DFT results

Ag₆AsPS₈ (space group No. 6), -1.6% strain applied along the [100] axis; CHGNet 0.3.0 (machine-learned potential); E(ε) − E(0): 0.152 meV atom⁻¹; axial stress under uniaxial loading (tensile positive): -0.179 GPa
PtTiSi (space group No. 216); HSE (remark: doubtful: it includes the strain energy of another functional's geometry); heat of formation: -1.12 eV atom⁻¹
SnPdZr (space group No. 216); r²SCAN; unit-cell edge length a: 6.361 angstrom; ρ: 8.162 g/cm³; mean distance to the closest neighbouring atom: 2.755 angstrom; minimum first-shell coordination distance d_min of Zr: 2.755 angstrom; maximum distance from Zr to its first-shell neighbors: 2.755 angstrom [lab value: a = 6.321 Å (diffraction), density 8.32 g/cm³ (AgAsMg type, powder, X-ray density)]
AlGaNP (space group No. 26), at 6 GPa; HSE; calculated smallest valence-to-conduction band gap at the same k-point: 1.308 eV
Ga₂B₂AsP₃ (space group No. 6); HSE; mean atomic volume: 16.1 Å³/atom
ordered Mg₀.₂₅Zn₀.₇₅Te₀.₇₅Se₀.₂₅ (space group No. 38); DFT-LDA; electron effective mass: 0.08 m_0
InIrFeHf (space group No. 216); HSE (remark: doubtful); calculated smallest valence-to-conduction band gap at the same k-point: 0.837 eV
AlMo (space group No. 123); SevenNet-0 (machine-learned potential) (remark: without LO-TO splitting); highest-frequency Γ mode without LO–TO splitting: 264 1/cm